Computed values

PET-OMat-S (machine-learned potential) gives MgSiP₂ (Pna2₁) a cell volume per atom of 21.3 Å³/atom. When MgSiP2 (I-42d) is measured, the volume is 20.65 Å³/atom (diffraction).
PET-MAD-S 1.6+D3(BJ) (machine-learned potential) gives trigonal Se (P3₂21) ((0001)-plane biaxial strain: +1%) (remark: doubtful: it relaxed to a cell whose proportions differ from the given one's by over 8%) a cell volume per atom of 28.1 Å³/atom. Measurements on unstrained Se (P3221) find a volume of 27.10 Å³/atom (diffraction).
optB88-vdW predicts that Ge₃S₄Se₂ (P-3m1) has a cell volume per atom of 21.5 Å³/atom.
GGA-PBEsol gives Li₄Fe₄As₃Bi (P4mm) (uniaxial strain ∥ [001]: -0.8%) a cell volume per atom of 15.0 Å³/atom.